DFT results

With LDA, we obtain for monoclinic AgAlSSe [Pm] (remark: doubtful: it includes the strain energy of another functional's geometry) a ΔH$_{f}$ of -0.54 eV atom⁻¹.

Calculations on TiIrCu2 [P4/nmm] with PBEsol yield a lowest zone-centre optic mode frequency (negative when imaginary) of 66.03 cm-1.

With r2SCAN+rVV10, we obtain for tetragonal CoRhSi$_{4}$ [P4/mmm] a density of states within about 0.4 eV of the Fermi energy of 0.247 states/eV per atom.

With BLYP, we obtain for orthorhombic PbAl$_{2}$SnO$_{6}$ [Amm2] a V/N of 12.4 Å³ per atom.

When unstrained MgSnN2 (alloy, Fm-3m) is measured, the band gap is 2.3 eV. Calculations on tetragonal MgSnN$_{2}$ [I-42d] (uniaxial [100] strain of -2%) with LDA yield a theoretical lowest direct band-gap energy E$_{dir}$ of 1.022 eV.

Calculations on tetragonal AgBS$_{2}$ [I-42d] with PBEsol yield an elastic constant C$_{33}$ of 116.2 GPa, an elastic constant C$_{44}$ of 11.19 GPa, a largest normal-mode wavenumber at the simulation cell's Brillouin-zone center of 648.2 cm-1, a polycrystalline Poisson's ratio ν (Hill average) of 0.404, a longitudinal wave velocity of the polycrystalline aggregate of 5.260 km/s and a transverse wave speed c$_{T}$ in a polycrystalline solid of 2.108 km/s.

With r2SCAN+rVV10, we obtain for rhombohedral Si$_{4}$As$_{7}$N [R3] a ΔH$_{f}$ of 0.09 eV atom⁻¹.

With r2SCAN, we obtain for tetragonal Si$_{5}$C$_{4}$Ge [I-4] a lowest zone-centre optic mode frequency (negative when imaginary) of 233.7 cm-1, a κ$_{l}$,avg (300 K) of 100.8 W m-1 K-1, a κ$_{L}$ (⊥ c, 300 K) of 100.1 W m-1 K-1, a κ$_{L}$,c(300 K) of 102.1 W m-1 K-1 and an average lattice thermal conductivity of the isotopically pure crystal at 300 K of 115.3 W m-1 K-1.

With r2SCAN, we obtain for tetragonal ScPt$_{2}$Ga [I-4m2] a density of states within about 0.2 eV of the Fermi energy of 0.315 states/eV per atom, a Fermi-surface average of v$_{F}$ of 6.728 10⁵ m/s, a direction-averaged Drude plasma frequency of 5.002 eV, a basal-plane Drude plasma energy ħω_p of 5.357 eV, a c-axis Drude plasma frequency of 4.203 eV and a (ρλ)_avg over directions of 14.30 10⁻¹⁶ Ω m².

With PBEsol, we obtain for orthorhombic ZrPdGeSi [Pmn2$_{1}$] (remark: without LO-TO splitting) an ω$_{max}$(Γ) of 317 cm-1.

Calculations on Al5AsSb4 [R3m] (-2.4% biaxial strain in the (0001) plane) with PBEsol yield a lowest zone-centre optic mode frequency (negative when imaginary) of 35.99 cm-1, a κ$_{l}$,avg (300 K) of 23.24 W m-1 K-1, a κ$_{L}$ (⊥ c, 300 K) of 24.46 W m-1 K-1 and an average lattice thermal conductivity of the isotopically pure crystal at 300 K of 23.57 W m-1 K-1.

With optB88-vdW, we obtain for orthorhombic Sr$_{2}$Al$_{3}$ [Fdd2] a V/N of 28.0 Å³ per atom.

Calculations on monoclinic W$_{2}$SnS$_{3}$Se$_{3}$ [Cm] with LDA (remark: doubtful) yield a hole effective mass (harmonic mean over directions) of 0.784 m_0.

Calculations on monoclinic Hg$_{2}$Al [P2$_{1}$/m] with HSE06 (remark: doubtful: it relaxed to a cell whose proportions differ from the given one's by over 8%) yield a density of states within about 0.2 eV of the Fermi energy of 0.292 states/eV per atom.

With PBEsol, we obtain for cubic RuIr$_{7}$ [Fm-3m] a V/N of 14.0 Å³ per atom.

With PBEsol, we obtain for B2 RhAl [Pm-3m] ((111) biaxial strain, ε = -2%) a density of states within about 0.2 eV of the Fermi energy of 0.272 states/eV per atom, a Fermi-surface average of v$_{F}$ of 5.654 10⁵ m/s, a strain-induced change in total energy of 14.05 meV/atom and a mean in-plane stress σ$_{∥}$ (positive = tensile) of -8.762 GPa.